tetragonal Al1 In1 Mg1 Te4 (No. 82) by HISS+SOC -> calculated band gap 2.3 eV
monoclinic Cs1 H2 N1 (No. 8) by hybrid DFT (HSE06) -> volume 20 Å³ per atom
tetragonal Hf3 Te2 (No. 139), biaxial ε$_{∥}$ = +1.5%, (001) plane by vdW-DF-C09 -> density of states within about 0.2 eV of the Fermi level 0.563 states/eV per atom, energy relative to the unstrained cell 7.294 meV/atom, mean in-plane stress, positive in tension 3.103 GPa
orthorhombic Sb4 Se3 (No. 62) by N12-SX -> calculated smallest direct gap 1.965 eV
rhombohedral Al2 Co5 (No. 166) by DFT-PBEsol -> density 7.445 g/cm³, mean distance to the nearest neighbour 2.413 Å, lattice constant a 3.945 Å, lattice constant c 17.31 Å, mean distance from the Co site to its first shell of neighbours 2.550 Å
La3YS6 (P3m1), -1% biaxial strain in the (11-20) plane by GAM -> energy relative to the unstrained cell 1.335 meV/atom, mean in-plane stress, positive in tension -0.584 GPa
MgCu2Se2 (P-3m1) by DFT-PBEsol -> formation energy -0.5 eV per atom
orthorhombic Hf1 Mg1 Ni2 (No. 71) by HISS -> calculated band gap 0.0 eV
tetragonal Ge1 In4 S3 (No. 139) by hybrid DFT (HSE06) -> lowest optical phonon at the zone centre (negative if imaginary) 45.66 cm⁻¹
CaCdAsH (P63mc) by PBEsol+D3(BJ)-ATM -> elastic constant C13 32.72 GPa, elastic constant C33 82.59 GPa, elastic constant C44 41.52 GPa, Poisson's ratio (Hill average) 0.230, longitudinal speed of sound in a polycrystal 4.565 km/s, transverse speed of sound in a polycrystal 2.704 km/s
orthorhombic O3 Pt1 Sr1 (No. 74) by DFT-PBEsol -> formation energy -1.5 eV per atom
A15 Nb$_{3}$Au by DFT-PBEsol -> volume 17 Å³ per atom; vs experimental value: volume 17.56 Å³/atom (diffraction)
monoclinic N (No. 15), +1% strain applied along the [001] axis by r2SCAN+D3(BJ) -> energy relative to the unstrained cell 0.152 meV/atom, uniaxial stress, positive in tension 0.016 GPa
monoclinic B1 Ga1 Nb1 Ta1 (No. 8) by DFT-PBEsol -> formation energy -0.5 eV per atom
cubic Co1 Mo3 (No. 223) by LDA (VWN) -> density of states within about 0.2 eV of the Fermi level 1.291 states/eV per atom, spin polarisation near the Fermi level -23.71 %, largest spin moment on one atom 0.766 μB
monoclinic Bi3 S1 Se2 Te3 Tl3 (No. 8) by hybrid DFT (HSE06) -> electron effective mass 0.13 electron masses
rocksalt CaO, +1.5% strain applied along the [110] axis by DFT-PBEsol -> lowest optical phonon at the zone centre (negative if imaginary) 259.0 cm⁻¹
Be2CdS2Se (Cmc21) by DFT-PBEsol -> formation energy -0.9 eV per atom
cubic Ni3 Si1 (No. 221) by PET-OMAD-S (machine-learned potential) -> lowest optical phonon at the zone centre (negative if imaginary) 205.5 cm⁻¹
Ca2RuNi2 (Immm) by r2SCAN+rVV10 -> density of states within about 0.2 eV of the Fermi level 0.811 states/eV per atom
monoclinic Cl2 F2 V1 (No. 13), under 6 GPa pressure by rVV10 -> spin polarisation near the Fermi level 100 %, largest spin moment on one atom 0.870 μB
tetragonal La1 Ni1 Ru1 Si2 (No. 119) by DFT-PBEsol (remark: without LO-TO splitting) -> highest zone-center phonon 394 cm⁻¹
cubic Ge1 Ni2 O4 (No. 227) by hybrid DFT (HSE06) -> magnetic moment 0.6 μB per atom
tetragonal Ca1 Ge1 N1 (No. 129) by hybrid DFT (HSE06) (remark: without LO-TO splitting) -> highest zone-center phonon 763 cm⁻¹
HfMoS3Te (P3m1), at 4 GPa by PBEsol+DMFT -> largest lasting moment of a d shell in the paramagnet 0.081 μB, largest instantaneous moment of a d shell 1.741 μB, mass enhancement of the quasiparticles 1.018
trigonal ordered Ba$_{0.5}$Sr$_{0.5}$AgP (No. 164), biaxial ε$_{∥}$ = -3.6%, (0001) plane by N12 -> energy relative to the unstrained cell 33.03 meV/atom, mean in-plane stress, positive in tension -6.531 GPa
orthorhombic Lu1 Nb1 O4 (No. 36) by DFT (LDA) -> formation energy -3.3 eV per atom
rhombohedral ordered Ge$_{0.5}$Si$_{0.5}$C (No. 160), applied [1$\bar{1}$00]–[0001] shear of +1.2% by DFT (r2SCAN) -> energy relative to the unstrained cell 0.626 meV/atom, shear stress 1.438 GPa
tetragonal Cd1 H5 Rb3 (No. 140) by DFT (LDA) -> calculated smallest direct gap 2.894 eV
tetragonal Ba1 Se5 Y2 Zn1 (No. 140) by PET-MAD-S 1.6 (machine-learned potential) -> shear modulus (Hill average) 30.39 GPa, Young's modulus (Hill average) 77.77 GPa, elastic constant C11 91.23 GPa, elastic constant C12 44.33 GPa, elastic constant C13 35.72 GPa, elastic constant C33 116.2 GPa
α-TeO$_{2}$, +2.4% strain applied along the [100] axis by MACE-MPA-0 (machine-learned potential) -> volume 16 Å³ per atom; vs experimental value: unstrained TeO2 (P41212): volume 14.70 Å³/atom (diffraction)
monoclinic ordered Ga$_{2}$Se$_{2.5}$S$_{0.5}$ (No. 8) by PET-MAD-S 1.6 (machine-learned potential) -> formation energy -0.7 eV per atom